Computed values

According to r²SCAN, the (010) surface of GaAl$_{2}$InAs$_{3}$Sb in Cm, no. 8 (6.2 Å film) has a VBM depth below vacuum of 5.30 eV.

At the GGA-PBEsol level, the (10-10) surface of TiCrSb2 in P-3m1 (14.0 Å film) shows a vacuum work function of 4.77 eV.

At the LDA level, WMo2Si6 in Immm shows a density of states within about 0.2 eV of the Fermi energy of 0.083 states/eV per atom.

According to LDA, the (110) surface of RuFe in P4/mmm, no. 123 (9.1 Å film) (remark: doubtful: it includes the strain energy of another functional's geometry) has an E$_{surf}$ of 3.63 J m-2.

According to GGA-PBE, a $\mathrm{Ga_{Si}}$ center in NbSiC$_{2}$ in P6$_{3}$mc, no. 186 (1 in 8) has a unit-cell parameter a of 3.234 angstrom, a lattice constant c of 11.08 angstrom and a change in average atomic volume of 1.167 %.

According to GGA-PBEsol, a $\mathrm{Si_{P}}$ center in cristobalite-type BPO$_{4}$ (1 in 5) has a total magnetic moment per cell of 1 μB and a maximum local spin moment of 0.119 μB.

At the GGA-PBEsol level, a $\mathrm{N_{O}}$ center in ThO$_{2}$ in I4/mmm, no. 139 (under -2% of biaxial strain in the (001) plane, 1 in 16) shows a unit-cell parameter a of 3.854 angstrom, a lattice constant c of 5.653 angstrom, an average distance from the dopant site to its 4 nearest neighbors of 2.394 angstrom and a change in average atomic volume of 0.416 %.

At the GGA-PBEsol level, Ag$_{2}$Cd$_{2}$AsPO$_{8}$ in Amm2, no. 38 shows an As–neighbour distance averaged over the 4 closest atoms of 1.719 angstrom.

At the r²SCAN level, a 2D sheet of Al$_{4}$Te$_{2}$SeS (remark: doubtful) shows a CBM depth below vacuum of 3.65 eV.

As measured, TiTe2 (CdI2 type, P-3m1) has a density of 6.26 g/cm³ (X-ray diffraction). At the PBE+D3(BJ) level, TiTe$_{2}$ in C2/m, no. 12 shows a density of 6.677 g/cc, a ⟨d$_{NN}$⟩ of 2.747 angstrom and a Ti–neighbour distance averaged over the 6 closest atoms of 2.748 angstrom.

At the GGA-PBEsol level, FeCeSi in P4/nmm, no. 129 (remark: doubtful) shows a density of states within about 0.2 eV of the Fermi energy of 1.312 states/eV per atom and a spin polarization P close to the Fermi level of 21.75 %.

Measurements on GaTe0.5Se0.5 (alloy, monoclinic, C2/m) find a band gap of 1.8 eV (nanostructure, photoluminescence). According to HSE06@PBE, a 2D sheet of ordered GaTe$_{0.5}$Se$_{0.5}$ in P3m1, no. 156 (3 layers) has a computed band gap of 1.16 eV.

At the LDA level, CdZnGeSiO$_{6}$ in R3, no. 146 shows an E$_{f}$ of -2.11 eV atom⁻¹.

At the rev-vdW-DF2 level, a sheet of In2GaSeS3 in P3m1 (2 layers) shows a density of states within about 0.2 eV of the Fermi energy of 0.428 states/eV per atom.

At the PBE+D3(BJ) level, In$_{2}$MgSb in Cm, no. 8 shows a computed band gap of 0.00 eV.

According to GGA-PBEsol, ZrHfSiN$_{4}$ in I2$_{1}$2$_{1}$2$_{1}$, no. 24 has an E$_{f}$ of -1.43 eV atom⁻¹.

According to GGA-PBE, the (010) surface of Zn$_{4}$CdS$_{4}$Te in R3m, no. 160 (4.0 Å film) has a ⟨d$_{NN}$⟩ of 2.326 angstrom, a separation of the film's two opposite outermost atomic planes of 2.939 angstrom and a minimum nearest-neighbour distance of 2.265 angstrom.

At the GLLB-SC level, Cd2Zn2Se3S in Fmm2 shows an orientationally averaged effective hole mass (harmonic average) of 0.293 m0.

According to PET-OMat-S (machine-learned potential), a $\mathrm{Si_{As}}$ center (next to 1 Al and 3 Ga) in CuPt-ordered Ga$_{0.5}$Al$_{0.5}$As in R3m, no. 160 (1 in 14) has a substitution energy of 1.27 eV.

At the GGA-PBEsol level, ordered In0.5Ga0.25Al0.25As0.25P0.75 in Cm shows a shear modulus (VRH average) of 37.92 GPa, a Young's modulus (Voigt–Reuss–Hill average) of 96.82 GPa, a mixing enthalpy with respect to Cm In$_{2}$GaAlAs$_{4}$ and Cm In$_{2}$GaAlP$_{4}$ of 1.279 meV per atom, a Hill-averaged Poisson ratio of 0.277, a theoretical Vickers hardness (H$_{v}$, empirical model) of 5.726 GPa and an isotropic aggregate V$_{P}$ of 5.283 km s⁻¹.

At the GGA-PBE level, the (010) surface of PtRu$_{2}$ in Immm, no. 71 (7.6 Å film) shows a ⟨d$_{NN}$⟩ of 2.621 angstrom, a separation of the film's two opposite outermost atomic planes of 5.658 angstrom and a minimum nearest-neighbour distance of 2.586 angstrom.

According to r²SCAN, the (11$\bar{2}$0) surface of LuKS$_{2}$ in R$\bar{3}$m, no. 166 (6.0 Å film) has a ⟨d$_{NN}$⟩ of 2.736 angstrom, a separation of the film's two opposite outermost atomic planes of 4.593 angstrom and a minimum nearest-neighbour distance of 2.536 angstrom.

At the PBE+D4 level, ordered K$_{2}$Se$_{2.5}$S$_{0.5}$ in Cm, no. 8 (remark: doubtful: it includes the strain energy of another functional's geometry) shows an E$_{f}$ of -0.75 eV atom⁻¹.

At the GGA-PBEsol level, the (100) surface of Co$_{2}$CeSi$_{2}$ in I4/mmm, no. 139 (3.9 Å film) (remark: doubtful) shows a density of states within about 0.2 eV of the Fermi energy of 0.507 states/eV per atom.